Computed values

* VOBr2 in Immm, spins alternating (110) planes: rev-vdW-DF2 volume per atom 20.7 Å³/atom
* C28H24N2O4S4 in #2: r2SCAN+D3(BJ) volume per atom 10.1 Å³/atom [measured: volume = 10.78 Å³/atom (296 K, diffraction)]
* C2H6Zn in #14, pressure: 2 GPa: rVV10 (remark: doubtful) mh* (harmonic average over directions) 1.925 m_0
* GaAl4AsSb4 in Imm2, at 4 GPa: r2SCAN longest center-to-vertex distance in the Al coordination polyhedron 2.626 Å, volume strain εV -5.866 %